formula	symmetry	case	experiment	method	theoretical bandgap energy [eV]
hexagonal calcium sulfide	P6₃/mmc, No. 194	uniaxial ε_[11-20] = +1%, ε⊥ = 0	unstrained CaS (Fm-3m): band gap = 4.41 eV	DFT-HSE06	3.64
rhombohedral Ba₃Sb₂O₈	R-3m, No. 166	+2.4% equibiaxial strain in (0001), other strain components zero	-	DSH	6.42
orthorhombic HOF	P2₁2₁2₁, No. 19	P = 2 GPa	-	r2SCAN+D4	4.36
Sc2InN3	I4/mmm	+2.25% biaxial strain in the (001) plane	-	evGW0@PBEsol	1.78
ZrCu6Al	P4/mmm	-	-	DFT-HSE06	0.00
trigonal InAl₃AsSb₃	P3m1, No. 156	using the InGa₃AsSb₃ cell parameters	-	HSE12	0.51
orthorhombic V₆Mo₃MnCr₂	Cmmm, No. 65	ε_[010] = +1.2%, uniaxial	-	DFT-r2SCAN	0.00
monoclinic In₂PbBr₂I₂	C2/m, No. 12	+2.4% (100) biaxial strain	-	DFT-HSE06	2.00
SrCu2SiAs	I4mm	-	-	optB88-vdW	0.00
monoclinic BeZnPbTe₃	Cc, No. 9	using the BeZnCdTe₃ cell parameters	-	DFT-HSE06	0.96
orthorhombic AgGe₂SiP₄	Fmm2, No. 42	-	-	DFT-PBEsol	0.00
tetragonal CdPt₅P	P4/mmm, No. 123	-	-	HSE12	0.00
trigonal Al₂B₂P₃As	P3m1, No. 156	sheared by +1.5% between the [0001] and [11-20] axes	-	DFT-r2SCAN	0.32
rhombohedral PdNiF₆	R-3, No. 148	sheared by +2.25% between the [0001] and [11-20] axes	-	r2SCAN+rVV10	1.43
monoclinic Ba₄SeS₅	Cm, No. 8	-	-	DFT-r2SCAN	2.15
tetragonal CaFe₂Si₂	I4/mmm, No. 139	ε_[100] = -2%, uniaxial	-	HSE12	0.00
rhombohedral BaSr₂Ca₃As₆	R32, No. 155	-	-	DFT-HSE06	0.46
trigonal LiRuF₆	P312, No. 149	+2% (11-20) biaxial strain	-	DFT-HSE06	3.56
chalcopyrite zinc tin phosphide	I-42d, No. 122	ε_[001] = +1.6%, uniaxial	ZnSnP2 (chalcopyrite, I-42d): band gap = 1.45 eV (300 K, direct, undoped)	DFT-HSE06	1.60
rhombohedral Bi₆O₈S	R-3, No. 148	-	-	DFT-HSE06	2.85
hexagonal SrAg₂Al₃	P6/mmm, No. 191	using the SrPd₂Al₃ cell parameters	-	SG4	0.00
orthorhombic CdSnS₃	Pnma, No. 62	-	-	vdW-DF2	0.00
rhombohedral BaCaAsBr	R-3m, No. 166	-	-	DFT-PBEsol	2.02
monoclinic Cs₂KRbAu₂P₂	Pm, No. 6	-	-	DFT-PBEsol	0.72
zinc-blende cadmium telluride	-	-	band gap = 1.44 eV (298 K)	mBEEF	1.13
monoclinic LaAuSO₂	P2₁, No. 4	-2.4% (001) biaxial strain	-	DFT-HSE06	2.25
trigonal MgCdS₂	P3m1, No. 156	ε_[1-100] = -1%, uniaxial	-	DFT-HSE06	2.84
monoclinic Ba₂BiNbO₆	C2/m, No. 12	ε_[001] = -0.8%, uniaxial	Ba2BiNbO6 (double perovskite, R-3): band gap = 2.8 eV (film, 300 K, UV-vis-NIR absorption)	GW (G0W0@r2SCAN)	3.02
tetragonal Ir₂Cu	I4/mmm, No. 139	-	-	DFT-HSE06	0.00
CuAu-ordered AgInSe2	P-4m2	-	AgInSe2 (I-42d): band gap = 1.18 eV	DFT-HSE06	0.77
orthorhombic MgZnGeO₄	Cmc2₁, No. 36	-	-	DD-PBE0	4.92
EuGe2-type barium disilicide	-	+1.5% (10-10) biaxial strain	unstrained BaSi2 (Pnma): band gap = 1.24 eV (diffuse reflectance)	DFT-HSE06	0.00